DFT results

Sr2MgZn4Si3 in P-4m2
functional: DFT (r2SCAN)
L*: 77
CIELAB a*: 0.00
CIELAB b*: -1
C*: 1

Nb3WS8 (niobium tungsten sulfide) in R3m
functional: r2SCAN+rVV10
magnetization: 0.12 T
spin polarization ratio at the Fermi level: -73 %

intermetallic SrAu2 in P6/mmm
functional: DFT (r2SCAN)
volume per atom: 25 Å³/atom
measured: SrAu2 (Imma): volume = 24.15 Å³/atom (diffraction)

Ti4C2AsS in P-6m2
functional: DFT (r2SCAN)
Bader partial charge averaged over Ti sites: 1.63 e
Bader partial charge averaged over C sites: -2.02 e
Bader partial charge averaged over As sites: -1.19 e
Bader partial charge averaged over S sites: -1.30 e

Ta5AlSi2 (tantalum aluminum silicide) in I4/mcm
functional: DFT (r2SCAN)
average interband dielectric loss factor ε″ over the 800–2500 nm band: 42

Rb3NpSb2Te6 in C2/m
functional: r2SCAN+rVV10
formation energy relative to the convex hull: 6 meV atom⁻¹
E_coh: 3.21 eV atom⁻¹
density: 5.53 g/cc
formation energy per atom including spin-orbit coupling: -0.850 eV atom⁻¹

thortveitite-type Cd2V2O7
functional: DFT (r2SCAN)
dE_g/dP: -7.7 meV/GPa
calculated band gap volume deformation potential: 0.71 eV
calculated slope of the minimum direct gap vs. ln(V/V0): -0.07 eV
bulk modulus: 92.0 GPa

NiTiVS4 (nickel titanium vanadium sulfide) in Imma
functional: DFT (r2SCAN)
m(Ni): -0.89 Bohr magnetons
m(Ti): 0.25 Bohr magnetons
m(V): 1.64 Bohr magnetons

Na2TlCrF8 (sodium thallium chromium fluoride) in Cmmm
functional: r2SCAN+U
splitting between the top valence band and the next same-spin band: 0.00 eV

K2In2B2P4O16(OH)2 in P-1
functional: DFT (r2SCAN)
B/G: 2.18
longitudinal speed of sound: 5.30 km s⁻¹
transverse sound velocity: 2.83 km s⁻¹
average elastic wave velocity vm: 3.16 km s⁻¹
Debye temperature: 410 K
minimum phonon thermal conductivity: 1.2 W/(m K)

intermetallic La2RhCuAu in P2_1/m
functional: DFT (r2SCAN)
shortest Rh–Cu distance: 2.56 Å
shortest Cu–Au distance: 2.68 Å
shortest La–Rh distance: 2.84 Å

Cu10Si3 (copper silicide) in P6_3/m
functional: DFT (r2SCAN)
imaginary part of the interband dielectric function at 0.5 eV: 55
imaginary part of the interband dielectric function at 0.75 eV: 25
imaginary part of the interband dielectric function at 1 eV: 14
imaginary part of the interband dielectric function at 1.25 eV: 13
imaginary part of the interband dielectric function at 1.5 eV: 22
imaginary part of the interband dielectric function at 2 eV: 26